Heusler Ni2MnIn
functional: r²SCAN+D3
magnetic moment: 1.2 μB/atom
experiment: saturation moment per atom = 1.028 μB (5 K, SQUID magnetometry)